Computed values

| crystal | symmetry | case | functional | remark | result | observed |
|---|---|---|---|---|---|---|
| tetragonal TiRuNiPt | #99 | - | GGA-PBEsol | - | mean atomic volume 13.5 A^3/atom | - |
| SiO2 | Ima2 | - | PBE0@PBE | - | calculated minimum direct band gap 8.435 eV | SiO2 (P42/mnm): optical gap 8.75 eV (single crystal, 290 K, optical absorption threshold) |
| PdNi3Al4 | P4/mmm | - | AM05 | doubtful: it includes the strain energy of another functional's geometry | E_f -0.70 eV/atom | - |
| trigonal Ga2AlAsSb2 | #156 | - | WC | - | mean atomic volume 26.9 A^3/atom | - |
| WMoS4 | - | isolated sheet, under an in-plane biaxial strain of -1.5% | HSE | - | ionization energy 6.18 eV | - |
| trigonal GeSi3 | #156 | uniaxial [0001] strain of -0.8% | GGA-PBE | without LO-TO splitting | highest phonon wavenumber at q = 0 (without LO–TO splitting) 483 cm-1 | Si0.75Ge0.25 (diamond-type random alloy, Fd-3m): highest zone-centre phonon 502 cm⁻¹ (film, 300 K, Raman scattering) |
| monoclinic CdSnO2 | #11 | P = 4 GPa | GGA-PBE | - | calculated band gap 0.37 eV | - |
| hexagonal LaVGe3 | #194 | - | GGA-PBE | - | calculated band gap 0.00 eV | - |
| trigonal Zn2SSe | #156 | - | Stillinger-Weber (force field) | - | bulk elastic modulus 84 GPa | - |
| trigonal Hg4Se3Te | #156 | - | GGA-PBE | doubtful: it includes the strain energy of another functional's geometry | E_f -0.15 eV/atom | - |
| tetragonal Ge3C | #115 | shear strain of +3.6% between the [100] and [001] directions | GGA-PBE | - | mean distance to the closest neighbouring atom 2.176 Å; minimum first-shell distance around C 2.103 Å; longest C–neighbour distance in the first coordination sphere 2.144 Å | - |
| orthorhombic chromium sulfide bromide | #59 | spin-restricted | optB88-vdW | - | total energy with respect to the ferromagnetically initialized calculation 1080 meV per Cr atom | - |
| orthorhombic IrPt7 | #65 | -1% equibiaxial strain in (001) | PET-OMat-S (machine-learned potential) | - | mean atomic volume 15.4 A^3/atom | - |
| B1 scandium nitride | - | - | r2SCAN+SOC | - | G_H 169.0 GPa; polycrystalline Young's modulus (Hill) 401.7 GPa; elastic stiffness c11 423.1 GPa; elastic stiffness c12 110.8 GPa; elastic stiffness c44 178.2 GPa | - |
| trigonal HfTiN2 | #164 | - | GGA-PBEsol | - | E_f -1.86 eV/atom | - |
| monoclinic CoIr3Si4 | #6 | - | GGA-PBE | - | DOS at the Fermi level 0.429 states/eV per atom | - |